Calculated properties

[SevenNet-l3i5 (machine-learned potential)] Ga2In2As2PSb (P2): formation energy = -0.25 eV/atom
[HSE06] TiCoPtCu (F-43m): density of states within about 0.2 eV of the Fermi level = 0.170 states/eV per atom, mean Fermi velocity = 4.497 10⁵ m/s
[PET-OMat-S (machine-learned potential)] monoclinic tungsten trioxide (WO3) (P21/c, #14): volume = 14.3 Å³/atom; vs measured: WO3 (P4/nmm): volume 13.83 Å³/atom (diffraction)
[r²SCAN] monoclinic Ag2GeHgS2Se2 (C2, #5): lattice constant a = 13.15 Å, lattice constant b = 5.742 Å, lattice constant c = 5.785 Å, density = 5.988 g/cm³, mean distance to the nearest neighbour = 2.391 Å, β of the conventional cell = 115.4 °
[r²SCAN] monoclinic Ba2C4CaCdO12 (Pm, #6): computed smallest direct gap = 4.379 eV
[MS-B86bl] orthorhombic BaBiIn3 (Fmm2, #42): density of states within about 0.4 eV of the Fermi level = 0.430 states/eV per atom
[GGA-PBEsol] tetragonal Au2MoTi5 (P-4m2, #115): lowest optical phonon at the zone centre (negative if imaginary) = 95.71 cm⁻¹, resistivity from phonons at 300 K (in the basal plane) = 38.47 μΩ cm, resistivity from phonons at 300 K (along c) = 72.09 μΩ cm, electron-phonon coupling constant λ = 0.336, electrons' mean free path at 300 K = 4.054 nm
[HSE06] tetragonal MgZr3 (I4/mmm, #139), -0.75% biaxial strain parallel to (001) (remark: doubtful: the average over energy may be far from the value at the Fermi level itself, and can even change the other way): density of states within about 0.2 eV of the Fermi level = 0.586 states/eV per atom
[LDA] TaNbWMo (F-43m): volume = 16.0 Å³/atom
[CHGNet 0.3.0 (machine-learned potential)] cubic Ba2O6RuZn (Fm-3m, #225), +1% [111] uniaxial strain (remark: not the ground state): lowest optical phonon at the zone centre (negative if imaginary) = -49.59 cm⁻¹
[HISS] tetragonal Al3CoRu2 (P4/mmm, #123) (remark: without LO-TO splitting): highest zone-center phonon frequency = 397 cm-1
[GGA-PBEsol] trigonal OSe2Sr3 (P-3m1, #164): volume = 25.0 Å³/atom
[SOGGA] RbMgAuS2 (Cmme) (remark: without LO-TO splitting): highest zone-center phonon frequency = 375 cm-1
[r²SCAN] Ti2InC (P63/mmc), +3.6% biaxial strain in the (10-10) plane, other dimensions held: computed band gap = 0.00 eV; vs measured: unstrained Ti2InC (P63/mmc): band gap 0 eV (a metal, no gap)
[LDA] tetragonal Ge2HfNi2Pd (P4mm, #99), +2% biaxial strain parallel to (001): volume = 14.2 Å³/atom
[GGA-PBEsol] cotunnite hafnium oxide, +1.2% biaxial strain parallel to (001): lowest optical phonon at the zone centre (negative if imaginary) = 82.22 cm⁻¹, mean electronic relative permittivity = 5.795, long-wavelength refractive index (mean over directions) = 2.407; vs measured: unstrained HfO2 (phase not stated): electronic permittivity 4 (from refractive index squared), refractive index 1.95 (infrared)